Calculated properties

UAsTe (P4/nmm, #129) by MACE-MPA-0 (machine-learned potential) → atomic volume 25.0 Å3/atom; vs measured: volume 25.36 Å³/atom (diffraction)
niobium fluoride NbF4 (I4/mmm, #139), +3% (001) biaxial strain by HSE06+D3(BJ) → atomic volume 14.2 Å3/atom
B2 RhFe (Pm-3m) by SevenNet-l3i5 (machine-learned potential) → atomic volume 13.7 Å3/atom; vs measured: volume 13.41 Å³/atom (diffraction)
TaAg5Zn4 intermetallic (P4/mmm, #123) by HSE06 → atomic volume 16.3 Å3/atom
Mn4Co3Pd intermetallic (P4/mmm, #123) by PET-OMat-S (machine-learned potential) → atomic volume 12.5 Å3/atom
RhPdBi (P4/nmm) by HISS → atomic volume 18.4 Å3/atom
Rb2SnH5F (I4mm, #107) by PET-MAD-S 1.6 (machine-learned potential) → atomic volume 17.8 Å3/atom
Si2H2Cl4 (P21/c, #14), pressure: 3 GPa by rVV10 → atomic volume 18.9 Å3/atom